{"compound": "monoclinic Rb4Sb2O5", "space_group": "C2/m, no. 12", "method": "DFT-r2SCAN", "density [g/cm³]": 4.20, "cohesive energy [eV/atom]": 3.65}
{"compound": "tetragonal Rh2TcW", "space_group": "P4/mmm, no. 123", "method": "DFT-r2SCAN", "net moment [μB per atom]": 0.12}
{"compound": "hexagonal LiN2", "space_group": "P63/mmc, no. 194", "method": "DFT-r2SCAN", "coherence length without defects in r2SCAN [nm]": 3383, "London penetration depth without defects in r2SCAN [nm]": 53, "product of λ and the phonons' mean square energy in r2SCAN [meV²]": 781, "logarithmic mean energy of the phonons that couple in r2SCAN [meV]": 28.3, "depairing current density without defects [MA/cm²]": 1}
{"compound": "rhombohedral Au3KRb2Sb2", "space_group": "R-3m, no. 166", "method": "DFT-HSE06", "calculated band gap [eV]": 1.55}
{"compound": "tetragonal ZnCu2Br4", "space_group": "P-42m, no. 111", "method": "DFT-HSE06", "calculated band gap [eV]": 2.79}
{"compound": "monoclinic HgTe2O5", "space_group": "P21, no. 4", "method": "DFT-r2SCAN", "electronic permittivity": 5.09}
{"compound": "tetragonal GaCd2CuTe4", "space_group": "I-42m, no. 121", "method": "DFT-HSE06", "calculated band gap [eV]": 1.34}
{"compound": "CsPbF3", "space_group": "R3m", "method": "DFT-HSE06", "calculated band gap [eV]": 6.27}
{"compound": "monoclinic SrCl2O4", "space_group": "C2/m, no. 12", "method": "r2SCAN+rVV10", "lowest optical vibration at Γ [cm⁻¹]": 69, "highest vibration at Γ, with the longitudinal shift [cm⁻¹]": 902}
{"compound": "CsYCdSe3", "space_group": "Cmcm", "system": "gap: own, wavelength: 589, thickness: 500", "method": "r2SCAN+rVV10 with independent particles and r2SCAN+rVV10's gap, at 589 nm", "refractive index at 589 nm, if that lies below the direct gap": 2.58, "birefringence at 589 nm, if that lies below the direct gap": 0.189}
{"compound": "delafossite AgLuO2", "space_group": "R-3m", "method": "DFT-HSE06", "calculated least direct gap [eV]": 4.34}
{"compound": "rhombohedral TiZrPb2O6", "space_group": "R3m, no. 160", "method": "DD-r2SCANH with spin-orbit coupling", "calculated band gap [eV]": 4.11}
{"compound": "tetragonal PbB2F8", "space_group": "P-4, no. 81", "method": "r2SCAN+rVV10", "density [g/cm³]": 4.52, "cohesive energy [eV/atom]": 5.03}
{"compound": "trigonal SnNaAsTe", "space_group": "P3m1, no. 156", "method": "DFT-r2SCAN", "calculated band gap [eV]": 0.00}
{"compound": "hexagonal Sb2Te", "space_group": "P-3m1", "method": "r2SCAN+rVV10", "density [g/cm³]": 6.46, "energy above competing phases [meV/atom]": 5, "cohesive energy [eV/atom]": 2.77, "states at Fermi level [per eV per atom]": 0.05}
{"compound": "rhombohedral PbCs2GeI6", "space_group": "R-3, no. 148", "method": "r2SCAN+rVV10", "density [g/cm³]": 4.89, "energy above competing phases [meV/atom]": 30, "cohesive energy [eV/atom]": 2.78}
{"compound": "tetragonal ZrSc2S4", "space_group": "P4/mmm, no. 123", "method": "r2SCAN, from the optical spectrum", "plasma energy of the free electrons [eV]": 4.93}
{"compound": "Ca2PbI6", "space_group": "P-31m", "method": "DD-r2SCANH with spin-orbit coupling", "excess of the least direct gap over the band gap by DD-r2SCANH [eV]": 0.00}
{"compound": "monoclinic SnSO4", "space_group": "C2, no. 5", "method": "DFT-HSE06", "calculated band gap [eV]": 4.66}
{"compound": "rhombohedral Zr2PTe2", "space_group": "R-3m, no. 166", "method": "r2SCAN+rVV10", "highest plasma frequency of any direction [eV]": 4.25, "difference between the highest and the lowest plasma frequency [eV]": 2.32}
{"compound": "triclinic AlBi2Se2BrCl4", "space_group": "P-1, no. 2", "measured": "volume = 28.38 Å³/atom (293 K, diffraction)", "method": "r2SCAN+rVV10", "volume [Å³ per atom]": 27.7}
{"compound": "CoNiBe2", "space_group": "Fm-3m", "system": "compare: elements", "method": "DFT-PBE", "volume in PBE [Å³ per atom]": 8.75, "formation energy in PBE [eV per atom]": -0.411}
{"compound": "monoclinic TiGe2SiO8", "space_group": "C2, no. 5", "system": "gap: G0W0", "method": "the Bethe-Salpeter equation (on r2SCAN's bands)", "binding energy of the lowest singlet exciton by the Bethe-Salpeter equation [eV]": 2.352, "height of the first bright exciton above the lowest singlet [meV]": 469, "separation of the lowest singlet from the first that isn't dark [meV]": 214, "total oscillator strength of the first bright exciton [per nm³]": 0.18, "best-polarised oscillator strength of the first bright exciton [per nm³]": 0.6, "height of the lowest singlet exciton above the lowest triplet [meV]": 97.7}
{"compound": "Y3Te4", "space_group": "Pm-3m", "method": "anisotropic Eliashberg theory in PBEsol", "superconducting temperature by anisotropic Eliashberg theory [K]": 0.0}